Computed values

* rock-salt TiN (Fm-3m, cubic), -0.5% strain applied along the [001] axis: MEAM (force field) energy relative to the unstrained structure 0.427 meV/atom, tension-positive uniaxial stress -2.871 GPa
* orthorhombic Al2BP3 (C222, orthorhombic): PBE+D3(BJ) (remark: doubtful: it includes the strain energy of another functional's geometry) E − E(I-4m2 ordering) -40.55 meV/atom
* Cu2ScGaO4 (P-3m1): DFT (PBE) atomic volume 12.3 A^3/atom
* HfGeO4 (I41/a), +3% biaxial strain in the (001) plane: DFT (PBEsol) (remark: doubtful) electron band mass 0.76 m0
* fcc Nb: DFT (PBE) atomic volume 18.7 A^3/atom; vs lab value: Nb (Im-3m): volume = 17.98 Å³/atom (diffraction)
* MnGa4 (Im-3m): DFT-LDA largest local spin magnetic moment μ_spin 0.719 μ_B; vs lab value: ordered moment = 0.8 μB (cubic PtHg4 type, for Mn, 1.5 K, neutron powder diffraction)
* trigonal NbWSn2Te8 (P3m1, trigonal), under 6 GPa pressure: DFT-LDA calculated energy gap 0.00 eV
* trigonal Ag2PtF6 (P-3m1, trigonal): PET-MAD-S 1.6+D3(BJ) (machine-learned potential) E_form -1.44 eV/atom
* thortveitite-type In2Ge2O7 (C2/m, monoclinic), -2.4% strain applied along the [001] axis: DFT (PBEsol) hole conductivity effective mass (directional harmonic mean) 1.103 m0, energy relative to the unstrained structure 3.095 meV/atom, tension-positive uniaxial stress -3.103 GPa
* α-NaS (P-62m, hexagonal), +1.6% (0001) biaxial strain: PBE+D3(BJ) electron band mass 0.38 m0
* cubic SrTiO3 (Pm-3m), at 4 GPa: DFT (PBEsol) low-frequency dielectric constant 909.4; vs lab value: SrTiO3 (perovskite, Pm-3m) at ambient pressure: static permittivity = 300 (298 K)
* TiWAl2 (Pmmm), +6.75% shear strain between [001] and [010]: MS2 density of states within about 0.2 eV of the Fermi energy 0.495 states/eV per atom, average Fermi velocity 4.183 10⁵ m/s
* tetragonal KCuCrN2 (P-4m2, tetragonal), using the KCuWN2 cell parameters: optB88-vdW total magnetic moment per atom 0.40 μ_B/atom
* rock-salt ZrC: DFT (PBE) theoretical density 6.572 g cm⁻³, average distance from each atom to its closest neighbor 2.354 angstrom, lattice parameter a 4.708 angstrom, average distance from the Zr site to its 6 nearest neighbors 2.354 angstrom; vs lab value: density = 6.56 g/cm³ (cubic, theoretical), a = 4.7 Å
* trigonal Ni2SSe (P3m1, trigonal): SevenNet-0 (machine-learned potential) E_form -0.35 eV/atom
* tetragonal ScInN2 (P4/mmm, tetragonal), -1.5% strain applied along the [001] axis: DFT (PBE) (remark: doubtful) hole conductivity effective mass (directional harmonic mean) 0.602 m0
* rhombohedral LaLuAl2O6 (R32, rhombohedral), +2% strain applied along the [0001] axis: DFT (PBE) calculated energy gap 4.89 eV
* InGaSSe, ultrathin sheet, +1.5% in-plane biaxial strain: HSE06@PBE E_vac − E_VBM 6.50 eV
* SiC (P-6m2): DFT-LDA density of states within about 0.2 eV of the Fermi energy 0.286 states/eV per atom, average Fermi velocity 10.71 10⁵ m/s
* tetragonal KTaO2S (P4/mmm, tetragonal), under 20 GPa pressure: GW (G₀W₀@PBE) calculated smallest direct gap 1.954 eV
* InCo3Ga2O9 (Cmcm): DFT (r2SCAN) total magnetic moment per atom 0.00 μ_B/atom
* TiSiO4 (I-4): PBE+U softest optical mode frequency at q = 0 (negative if unstable) 83.39 cm-1
* rhombohedral Na2Ba6BiSbO12 (R-3, rhombohedral): MACE-MPA-0+D3(BJ) (machine-learned potential) E_form -2.42 eV/atom
* zinc-blende BP (F-43m): GW (G₀W₀@PBE) calculated smallest direct gap 4.263 eV; vs lab value: BP (F-43m): smallest direct gap = 4.25 eV (film, photo- and electroreflectance)
* tetragonal CuMnO2 (P4/mmm, tetragonal), under 6 GPa pressure: PW91 density of states within about 0.4 eV of the Fermi energy 0.424 states/eV per atom, largest local spin magnetic moment μ_spin 3.949 μ_B; vs lab value: CuMnO2 (triclinic low-temperature crednerite (C-1 setting), P-1) at ambient pressure: ordered moment = 3.03 μB (for Mn, 4 K, neutron powder diffraction)
* monoclinic La3Al3N2O6 (Cm, monoclinic): DFT (PBEsol) shortest bond length from La to its first coordination sphere 2.299 angstrom, longest center-to-vertex distance in the La coordination polyhedron 2.670 angstrom
* antiperovskite Sc3InN (Pm-3m), -4.5% biaxial strain in the (001) plane, other dimensions held: DFT (PBEsol) calculated energy gap 0.00 eV
* orthorhombic Co2NiCu2 (Imm2, orthorhombic), +1% (010) biaxial strain: EAM (force field) atomic volume 11.4 A^3/atom
* MnRh3B2C2 (P-6m2), +2.4% uniaxial strain along [0001], other dimensions held: DFT (r2SCAN) calculated energy gap 0.00 eV
* NiCdCuAl (F-43m), on the lattice of NiPtCuAl: DFT (PBEsol) density of states within about 0.2 eV of the Fermi energy 0.357 states/eV per atom, average Fermi velocity 8.898 10⁵ m/s, largest local spin magnetic moment μ_spin 0.000 μ_B
* B2 FeRh: DFT (PBE) C12 167.2 GPa, C44 107.8 GPa, largest local spin magnetic moment μ_spin 3.171 μ_B, ν_H 0.328, v_L (polycrystal) 5.574 km s⁻¹, isotropic aggregate V_S 2.821 km s⁻¹; vs lab value: ordered moment = 3.1 μB (ordered, for Fe, ferromagnetic phase, approximate)
* cubic HfSi2 (Fm-3m, cubic): DFT (r2SCAN) E_form 0.29 eV/atom